1. As$_{2}$Ru$_{2}$Sr [I4/mmm, no. 139]: TPSS V/N 19.8 Å^3/atom
2. Cd$_{3}$MgS$_{3}$Se [P3m1, no. 156], (0001) plane strained biaxially by +2.4%, remaining dimensions unchanged: DFT (PBEsol) (remark: doubtful) static k value 9.8
3. Ba2SrTeS2 [Cm]: DFT (PBEsol) ΔH$_{f}$ -1.99 eV per atom
4. Au3InSb2 [I4/mmm]: DFT (PBEsol) ΔH$_{f}$ -0.08 eV per atom
5. InAl2P2Sb [P3m1], on the lattice of GaAl2P2Sb: WC electronic density of states near the Fermi level (within about 0.2 eV) 0.169 states/eV per atom
6. Ba$_{3}$La [Cmmm, no. 65]: DFT-LDA (remark: doubtful) average Fermi velocity 2.418 10⁵ m/s
7. As$_{2}$Ga$_{2}$In$_{3}$P$_{3}$ [Imm2, no. 44], -1% isotropic strain within the (001) plane: MACE-MPA-0+D3(BJ) (machine-learned potential) V/N 24.5 Å^3/atom
8. AlH$_{6}$K$_{2}$Li [Fm-3m, no. 225], -0.8% isotropic strain within the (001) plane: DFT (PBEsol) (remark: without LO-TO splitting) highest-frequency Γ mode without LO–TO splitting 1486 cm-1
9. SSc$_{2}$Se$_{2}$ [C2/m, no. 12]: HSE06 hybrid DFT calculated smallest direct gap 2.366 eV
10. FeMn$_{2}$ [C2/c, no. 15]: PET-OMat-S (machine-learned potential) polycrystalline shear modulus in the Voigt-Reuss-Hill approximation 111.1 GPa, modulus of elasticity (Hill average) 262.8 GPa, ν$_{VRH}$ 0.182, polycrystalline P-wave velocity 5.744 km/s, polycrystalline shear wave velocity 3.579 km/s, θ$_{D}$ from elastic constants 535.0 K
11. MnRu2Sn [P4/mmm]: SCAN+rVV10 electronic density of states near the Fermi level (within about 0.4 eV) 0.502 states/eV per atom, degree of spin polarisation around E$_{F}$ 43.90 %, maximum local spin moment 3.688 μB; vs experimental value: MnRu2Sn (Fm-3m): ordered moment 3.4 μB (for Mn, 15 K, neutron powder diffraction)
12. Sc2Pd4ZnGa [P4/mmm]: DFT (PBEsol) electronic density of states near the Fermi level (within about 0.2 eV) 0.545 states/eV per atom, polycrystalline shear modulus in the Voigt-Reuss-Hill approximation 31.50 GPa, modulus of elasticity (Hill average) 88.05 GPa, C11 205.4 GPa, C12 86.95 GPa, C13 137.4 GPa
13. Al5P3Sb2 [R3m]: r2SCAN meta-GGA electron effective mass m* 0.36 m0
14. AuGeTe4 [C2/m], +2.4% biaxial strain in the (010) plane: HSE06 hybrid DFT calculated band gap E$_{g}$ 0.00 eV
15. Ga4P3As [R-3m]: DFT-LDA ΔH$_{f}$ -0.07 eV per atom
16. HfMgO$_{6}$Sc$_{2}$ [R3, no. 146]: r2SCAN meta-GGA static k value 16.6